Calculated properties

[HSE06@PBE] MoWS2Se2 (Cm, no. 8), atomically thin sheet, 3 layers: calculated band gap = 1.6 eV [experiment: MoWS2Se2 (alloy, P63/mmc): optical gap 1.74 eV (nanostructure, UV-Vis absorbance)]
[mBJ] SnGeSb2SeTe4 (Cm): calculated band gap = 0.0 eV